Sr3ScPt4 (space group No. 123) by hybrid DFT (HSE06) => average volume per atom 22.8 A^3/atom
Hf2CN (space group No. 25) by DFT (LDA) => average volume per atom 11.5 A^3/atom
GaS2 (space group P-1) by PET-OMat-S+D3(BJ) (machine-learned potential) (remark: doubtful: it relaxed to a cell whose proportions differ from the given one's by over 8%) => average volume per atom 21.6 A^3/atom
Rh7Al (space group No. 225), ε_biax = -1.5% in the (001) plane by DFT (r2SCAN) => average volume per atom 13.5 A^3/atom
4H-zinc sulfide (space group No. 186) by DFT (PBEsol) => average volume per atom 19.2 A^3/atom [experiment: volume 19.81 Å³/atom (4-layer polytype, diffraction)]
C10F8 (space group No. 14) by PET-OMat-S+D3(BJ) (machine-learned potential) => average volume per atom 13.1 A^3/atom [experiment: volume 11.76 Å³/atom (100 K, diffraction)]
CsBiSSe (space group No. 160), ε_biax = -0.8% in the (0001) plane by r2SCAN+SOC => average volume per atom 32.3 A^3/atom
barium titanium selenide (space group No. 156) by PET-OMat-S (machine-learned potential) => average volume per atom 27.8 A^3/atom
Na3ReH6 (space group No. 225) by PET-OMat-S (machine-learned potential) => average volume per atom 12.1 A^3/atom
NbCu7 (space group No. 225) by HISS (remark: doubtful) => average volume per atom 13.2 A^3/atom
elpasolite cesium silver indium chloride by MS-B86bl => average volume per atom 31.3 A^3/atom [experiment: volume 28.68 Å³/atom (213 K, diffraction)]
NbW2Mo4 (space group No. 12), uniaxially strained by -1.6% along [001] by DFT (r2SCAN) => average volume per atom 16.0 A^3/atom
RhNi2Cu2Al5 (space group No. 99) by SevenNet-l3i5 (machine-learned potential) => average volume per atom 12.9 A^3/atom
LaNi12B6 (space group No. 166) by DFT (PBEsol) => average volume per atom 10.0 A^3/atom [experiment: LaNi12B6 (Cmc21): volume 10.37 Å³/atom (diffraction)]
V6Ga2C (space group I4/mmm), +0.75% biaxial strain in the (100) plane by DFT (r2SCAN) => average volume per atom 12.7 A^3/atom
Ba2Zn7Ga (space group No. 115) by DFT (PBEsol) => average volume per atom 21.2 A^3/atom
Ru7Al3 (space group C2/m), at 4 GPa by DFT (r2SCAN) => average volume per atom 13.4 A^3/atom
chromium(II) chloride (space group No. 36) by DFT (LDA) (remark: not the ground state) => average volume per atom 20.5 A^3/atom [experiment: CrCl2 (Pnnm): volume 22.88 Å³/atom (diffraction)]
SrCdYTaO6 (space group No. 216) by hybrid DFT (HSE06) => average volume per atom 13.9 A^3/atom
silver cyanide (space group No. 160), ε_biax = -0.5% in the (11-20) plane by DFT (LDA) (remark: doubtful: it relaxed to a cell whose proportions differ from the given one's by over 8%) => average volume per atom 15.9 A^3/atom
Eu3SnZnTe5 (space group No. 160) by DFT (PBEsol) => average volume per atom 30.5 A^3/atom
C6H8N2O4 (space group P21/c) by HSE06+D3(BJ) => average volume per atom 10.2 A^3/atom [experiment: volume 10.45 Å³/atom (180 K, diffraction)]
CoRh3As4P4 (space group No. 1) by DFT (PBEsol) => average volume per atom 15.6 A^3/atom
ZnHg4Se2Te3 (space group No. 119), ε_biax = -1% in the (001) plane by DFT (PBEsol) => average volume per atom 30.8 A^3/atom
C3H6CrN2O6 (space group No. 11), at 0.5 gigapascals by rVV10 => average volume per atom 9.9 A^3/atom
MgAu5Ag2 (space group No. 139), ε_biax = +0.75% in the (100) plane by DFT (PBEsol) => average volume per atom 16.9 A^3/atom
Sr2Zn3Al5 (space group No. 115), ε_biax = -1.5% in the (110) plane by r2SCAN-L => average volume per atom 20.5 A^3/atom
VTaSiC3 (space group No. 156), uniaxially strained by +0.5% along [1-100] by DFT (r2SCAN) => average volume per atom 12.0 A^3/atom
AlB2-type chromium diboride, ε_biax = +1% in the (0001) plane by vdW-DF2 (remark: doubtful) => average volume per atom 8.1 A^3/atom [experiment: unstrained CrB2 (P6/mmm): volume 7.82 Å³/atom (diffraction)]
Ba2NbO4 (space group No. 139) by DFT (LDA) => average volume per atom 15.4 A^3/atom
KSbI4 (space group C2/m) by rev-vdW-DF2 => average volume per atom 42.6 A^3/atom
TiPdNiAl (space group P-6m2), +2% biaxial strain in the (10-10) plane by DFT (r2SCAN) => average volume per atom 14.8 A^3/atom